* BaGe3Se4 [Pm]: PBEsol lattice constant a 4.383 Å, lattice constant b 4.016 Å, lattice constant c 11.45 Å
* low-pressure magnesium boronitride, Pd_Mg center (3-fold site), 1 out of 24: r2SCAN lattice constant a 3.528 Å, lattice constant c 16.13 Å, mean distance from the doped site to its 3 nearest neighbours 2.089 Å, change in volume per atom 0.359 %
* GeSi₈C [R3m]: PBEsol lattice constant a 3.713 Å, lattice constant c 45.93 Å, density 2.810 g/cm³, mean distance to the nearest neighbour 2.221 Å, shortest distance between two atoms 1.908 Å
* Rb₂MgCdF₆ [Fm-3m]: HSE06 lattice constant a 8.503 Å, density 4.555 g/cm³, mean distance to the nearest neighbour 2.234 Å, shortest distance between two atoms 2.012 Å
* Ca₄Cu [Pm-3m]: r2SCAN lattice constant a 5.703 Å
* GaAl₅P₄Sb₂ [Cm]: PBEsol lattice constant a 6.927 Å, lattice constant b 4.026 Å, lattice constant c 19.90 Å, density 3.424 g/cm³, mean distance to the nearest neighbour 2.430 Å, mean distance from P to its 4 nearest neighbours 2.413 Å
* Pb₂CdS₂Se [I4/mmm], P_S center, 25% P-doped: r2SCAN lattice constant a 4.141 Å, lattice constant c 17.49 Å, mean distance from the doped site to its 6 nearest neighbours 2.907 Å, change in volume per atom -2.170 %
* AgHg2InTe4 [I-42m]: r2SCAN lattice constant a 6.588 Å, lattice constant c 12.85 Å
* PtPd₃Sb [C2/m], Au_Pd center (next to 6 Pd, 1 Pt and 5 Sb), 1 out of 18: PBEsol lattice constant a 8.785 Å, lattice constant b 4.032 Å, lattice constant c 9.047 Å, mean distance from the doped site to its 12 nearest neighbours 2.915 Å, change in volume per atom 0.813 %
* InAlBP₃ [Imm2]: PBEsol lattice constant a 3.652 Å, lattice constant b 3.681 Å, lattice constant c 16.61 Å, density 3.653 g/cm³, mean distance to the nearest neighbour 2.236 Å, shortest distance between two atoms 2.097 Å
* Sc₂AsSb [P4/mmm]: r2SCAN lattice constant a 4.024 Å, lattice constant c 5.695 Å, density 5.161 g/cm³, mean distance to the nearest neighbour 2.845 Å, shortest distance between two atoms 2.845 Å
* 4Hb-TaSe2 [P63/mmc], Al substituting for Ta (site 1 of 2), 1 in 12: r²SCAN+D3(BJ) lattice constant a 3.488 Å, mean distance from the doped site to its 6 nearest neighbours 2.525 Å, change in volume per atom 0.833 %
* MgCu4Bi [F-43m], Pt substituting for Cu, 1 in 16: r2SCAN lattice constant a 7.184 Å, mean distance from the doped site to its 6 nearest neighbours 2.619 Å, change in volume per atom 1.035 %
* Hf₃S₃Se₂Te [P3m1], Br_Te center, 1 out of 4: r²SCAN+D3(BJ) lattice constant a 3.708 Å, lattice constant c 18.44 Å, mean distance from the doped site to its 3 nearest neighbours 2.766 Å, change in volume per atom -0.884 %
* stannite Cu2ZnGeSe4 [I-42m]: r2SCAN lattice constant a 5.579 Å, lattice constant c 11.19 Å [measured: a = 5.611, c = 11.051 Å (295 K, X-ray powder diffraction)]
* orthorhombic lanthanum orthotantalate: HSE06 lattice constant a 3.940 Å, lattice constant b 14.80 Å, lattice constant c 5.637 Å, density 7.758 g/cm³, mean distance to the nearest neighbour 2.019 Å, shortest distance between two atoms 1.897 Å [measured: a = 3.935, b = 14.757, c = 5.633 Å (diffraction, on the paper's own axes)]